[PBEsol] Nb₂TiMo intermetallic [F4̄3m]: elastic constant C44 = 23.80 GPa, Poisson's ratio (Hill average) = 0.412, longitudinal speed of sound in a polycrystal = 5.278 km/s, transverse speed of sound in a polycrystal = 2.046 km/s, elastic Debye temperature = 271.8 K [experiment: Nb2TiMo (alloy, Im-3m): Debye temperature 322 K (calorimetric, T^3 term of low-temperature heat capacity)]